{"formula": "Co₆Al", "sg": "#148", "xc": "r2SCAN", "a [angstrom]": 10.51, "c-axis lattice parameter [angstrom]": 2.477, "density [g/cc]": 7.997, "mean nearest-neighbour distance [angstrom]": 2.424, "shortest Co–neighbor distance in the first coordination shell [angstrom]": 2.416, "first-shell Co bond distance (max.) [angstrom]": 2.893}
{"formula": "Fe₂YO", "sg": "#74", "case": "-1.5% uniaxial strain along [010]", "xc": "PBEsol", "a [angstrom]": 4.889, "b-axis lattice constant [angstrom]": 6.881, "c-axis lattice parameter [angstrom]": 6.570, "density [g/cc]": 6.508, "mean nearest-neighbour distance [angstrom]": 1.989, "shortest O–neighbor distance in the first coordination shell [angstrom]": 1.727}
{"formula": "Ag2SiO3", "sg": "P212121", "case": "-1.6% uniaxial strain along [010]", "xc": "r2SCAN", "a [angstrom]": 4.567, "b-axis lattice constant [angstrom]": 6.870, "c-axis lattice parameter [angstrom]": 10.25, "density [g/cc]": 6.028, "mean nearest-neighbour distance [angstrom]": 1.821, "shortest Ag–neighbor distance in the first coordination shell [angstrom]": 2.145, "experiment": "Ag2SiO3 (P212121): a = 4.527, b = 7.108, c = 9.959 Å (diffraction, on the paper's own axes); unstrained Ag2SiO3 (orthorhombic, P212121): density = 6070 kg/m³, or 6.07 g/cm³"}
{"formula": "Pt₃AuZn₄", "sg": "#123", "xc": "r2SCAN", "a [angstrom]": 2.872, "c-axis lattice parameter [angstrom]": 14.15, "density [g/cc]": 14.86, "mean nearest-neighbour distance [angstrom]": 2.669, "shortest Zn–neighbor distance in the first coordination shell [angstrom]": 2.644, "first-shell Zn bond distance (max.) [angstrom]": 2.872}
{"formula": "NbSn₃S₅Se₃", "sg": "#8", "case": "at 1 GPa", "xc": "r2SCAN", "a [angstrom]": 12.81, "b-axis lattice constant [angstrom]": 7.525, "c-axis lattice parameter [angstrom]": 7.350, "density [g/cc]": 4.843, "mean nearest-neighbour distance [angstrom]": 2.542, "shortest Nb–neighbor distance in the first coordination shell [angstrom]": 2.426}
{"formula": "1T-HfSe₂", "xc": "HSE06+D3", "a [angstrom]": 3.736, "c-axis lattice parameter [angstrom]": 6.332, "density [g/cc]": 7.301, "mean nearest-neighbour distance [angstrom]": 2.660, "shortest Se–neighbor distance in the first coordination shell [angstrom]": 2.660, "first-shell Se bond distance (max.) [angstrom]": 2.660, "experiment": "a = 3.747 Å, density = 7.46 g/cm³"}
{"formula": "LaBiIn₂O₆", "sg": "#31", "case": "+0.5% biaxial strain in the (010) plane", "xc": "PBEsol", "a [angstrom]": 8.205, "b-axis lattice constant [angstrom]": 5.973, "c-axis lattice parameter [angstrom]": 5.658, "density [g/cc]": 8.066, "mean nearest-neighbour distance [angstrom]": 2.191, "shortest O–neighbor distance in the first coordination shell [angstrom]": 2.151}
{"formula": "LiGa₆Al", "sg": "#123", "case": "at 10 GPa", "xc": "r2SCAN", "remark": "doubtful: the k-mesh, or the interpolation on it, may be too coarse", "a [angstrom]": 3.862, "c-axis lattice parameter [angstrom]": 7.871}
{"formula": "MgRuIn", "sg": "#38", "case": "-2.4% biaxial strain in the (001) plane", "xc": "r2SCAN", "a [angstrom]": 4.309, "b-axis lattice constant [angstrom]": 3.279, "c-axis lattice parameter [angstrom]": 14.02, "density [g/cc]": 8.052, "mean nearest-neighbour distance [angstrom]": 2.746, "shortest In–neighbor distance in the first coordination shell [angstrom]": 2.725}
{"formula": "ZnIn2GeO6", "sg": "R3", "case": "-1.6% uniaxial strain along [0001]", "xc": "HSE06", "a [angstrom]": 5.287, "c-axis lattice parameter [angstrom]": 13.78, "density [g/cc]": 6.926, "mean nearest-neighbour distance [angstrom]": 1.959, "shortest In–neighbor distance in the first coordination shell [angstrom]": 2.107, "first-shell In bond distance (max.) [angstrom]": 2.243}
{"formula": "Ru₄FeAl₃", "sg": "#123", "xc": "PBEsol", "a [angstrom]": 4.176, "c-axis lattice parameter [angstrom]": 5.939, "density [g/cc]": 8.675, "mean nearest-neighbour distance [angstrom]": 2.554}
{"formula": "SnPTe3", "sg": "P21/m", "xc": "r2SCAN", "a [angstrom]": 7.630, "b-axis lattice constant [angstrom]": 4.023, "c-axis lattice parameter [angstrom]": 10.51, "density [g/cc]": 5.668, "mean nearest-neighbour distance [angstrom]": 2.761, "experiment": "SnPTe3 (phase not stated): density = 6.18 g/cm³"}
{"formula": "C10H4N2S2", "sg": "P-1", "case": "+0.5% biaxial strain in the (010) plane", "xc": "HSE06+D3", "a [angstrom]": 3.899, "b-axis lattice constant [angstrom]": 7.467, "c-axis lattice parameter [angstrom]": 8.184, "density [g/cc]": 1.534, "mean nearest-neighbour distance [angstrom]": 1.235, "shortest N–neighbor distance in the first coordination shell [angstrom]": 1.158}
{"formula": "beta-CuCNS", "sg": "#160", "case": "+0.8% uniaxial strain along [11-20]", "xc": "HSE06", "a [angstrom]": 3.895, "c-axis lattice parameter [angstrom]": 16.42, "density [g/cc]": 2.797, "mean nearest-neighbour distance [angstrom]": 1.477, "shortest S–neighbor distance in the first coordination shell [angstrom]": 1.656, "first-shell S bond distance (max.) [angstrom]": 1.656, "experiment": "unstrained CuCNS (β, 3R, R3m): a = 3.856, c = 16.453 Å (single crystal, X-ray diffraction); unstrained CuCNS (phase not stated): density = 2.85 g/cm³ (described as amorphous powder)"}
{"formula": "NpBr₃", "sg": "#176", "xc": "PBEsol", "a [angstrom]": 7.787, "c-axis lattice parameter [angstrom]": 4.352, "density [g/cc]": 6.928, "mean nearest-neighbour distance [angstrom]": 3.003, "shortest Br–neighbor distance in the first coordination shell [angstrom]": 3.003, "first-shell Br bond distance (max.) [angstrom]": 3.585, "experiment": "a = 7.917, c = 4.382 Å (diffraction), density = 6.62 g/cm³ (α, hexagonal)"}
{"formula": "Sr2Mn4Si3Ge", "sg": "Amm2", "case": "at 4 GPa", "xc": "PBEsol", "a [angstrom]": 5.579, "b-axis lattice constant [angstrom]": 5.577, "c-axis lattice parameter [angstrom]": 10.60, "density [g/cc]": 5.559, "mean nearest-neighbour distance [angstrom]": 2.487, "shortest Si–neighbor distance in the first coordination shell [angstrom]": 2.324}